Computed values

With MACE-MPA-0 (machine-learned potential), we obtain for BaPbTi2O6 (space group P4mm) a heat of formation of -2.8 eV/atom.

With PBEsol, we obtain for SrScSn2Si2 (space group Amm2) (-0.5% biaxial strain in the (001) plane) a unit-cell edge length a of 6.342 angstrom, a b lattice parameter of 4.187 angstrom, a c of 10.23 angstrom, a crystal density of 5.212 g/cm^3, an average nearest-neighbor distance of 2.871 angstrom and a distance from tin to the closest atom in its first coordination shell of 2.834 angstrom.

With PBEsol, we obtain for ordered Sn0.25Ge0.75O2 (space group No. 71) a computed band gap of 1.2 eV.

Experimentally, BAs (F-43m) has a density of 5.22 g/cm³. Calculations on BAs (boron monoarsenide) (space group No. 194) with rev-vdW-DF2 yield a crystal density of 3.879 g/cm^3, an average nearest-neighbor distance of 1.948 angstrom, a unit-cell edge length a of 3.373 angstrom and a mean distance between the arsenic site and the 3 closest atoms of 1.948 angstrom.

Calculations on a sheet of MoW3S8 with LAK yield a conduction band minimum below the vacuum level of 4.2 eV.

With LDA (VWN), we obtain for Ru5Si3 (space group No. 55) an average DOS within approximately ±0.4 eV of the Fermi level of 0.710 states/eV per atom.

Calculations on Ge2PbSiN4 (space group No. 82) with PET-OMAD-S (machine-learned potential) (remark: without LO-TO splitting) yield a maximum zone-center phonon frequency (no LO-TO splitting) of 844 cm-1.

Calculations on Pb2SbTaS6 (space group No. 12) with PBE yield a computed band gap of 0.4 eV.

With PBEsol, we obtain for Rb4PtPdC4 (space group No. 164) (+3% biaxial strain in the (0001) plane, other dimensions held) an average nearest-neighbor distance of 2.193 angstrom, a distance from platinum to the closest atom in its first coordination shell of 1.963 angstrom and a longest Pt–X distance (X = first-shell neighbor) of 1.963 angstrom.

Calculations on GeSi5 (space group No. 119) with PBEsol (remark: without LO-TO splitting) yield a maximum zone-center phonon frequency (no LO-TO splitting) of 495 cm-1.

With LDA, we obtain for Ti (space group P6/mmm) (+1.6% biaxial strain in the (11-20) plane, other dimensions held) an average DOS within approximately ±0.2 eV of the Fermi level of 0.996 states/eV per atom, a ΔE vs. the undeformed cell of 7.467 meV atom⁻¹ and an average in-plane stress (σxx + σyy)/2 (tensile > 0) of 4.565 GPa.

Calculations on AlB2-type thorium disilicide with PBEsol yield a bulk elastic modulus of 117 GPa.

Calculations on a two-dimensional crystal of Sb2Se2Te with PBEsol (remark: doubtful) yield an E_vac − E_VBM of 5.4 eV.

With PET-OMat-S+D3(BJ) (machine-learned potential), we obtain for ordered SnS1.5Se0.5 (space group No. 156) an average volume per atom of 23 Å³ per atom.

With GFN1-xTB (tight binding), we obtain for ordered Ga0.4Al0.6P0.4As0.6 (space group No. 8) an average volume per atom of 22 Å³ per atom.

In the lab, Si (Ia-3) shows a volume of 18.26 Å³/atom (diffraction). With GFN1-xTB (tight binding), we obtain for elemental silicon-III an average volume per atom of 20 Å³ per atom.

With optB86b-vdW, we obtain for Pb3Ge13 (space group No. 156) an average DOS within approximately ±0.4 eV of the Fermi level of 0.188 states/eV per atom.

Calculations on InGaAsBi (space group No. 25) with RPBE yield a G_Hill of 20.01 GPa and a Hill-averaged Young's modulus of 50.90 GPa.

With PBEsol, we obtain for SnWO5 (space group No. 6) (-1.2% uniaxial strain along [100]) a ΔE vs. the undeformed cell of 1.245 meV atom⁻¹ and an axial stress under uniaxial loading (tensile positive) of -2.128 GPa.

Calculations on MoNbN2 (space group No. 187) with PBE yield a heat of formation of -0.6 eV/atom.

When PbS (Fm-3m) is measured, the volume is 25.98 Å³/atom (200 K, diffraction). Calculations on galena (PbS) (space group Fm-3m) with PW91 yield an average volume per atom of 27 Å³ per atom.

Calculations on ordered InP0.5Sb0.5 (space group No. 115) with PET-OMat-S (machine-learned potential) yield a bulk elastic modulus of 46 GPa.

When CdCr2S4 (Fd-3m) is measured, the ordered moment is 3 μB (normal cubic spinel, single crystal, for Cr, 2 K, SQUID magnetometry). With PBEsol+U, we obtain for spinel CdCr2S4 (space group Fd-3m) a maximum site-projected spin moment of 2.940 Bohr magnetons.

With revPBE, we obtain for 1T-PdSe2 (space group P-3m1) (at 3 GPa) an average DOS within approximately ±0.2 eV of the Fermi level of 0.407 states/eV per atom and an average electron speed at the Fermi level of 5.738 10⁵ m/s.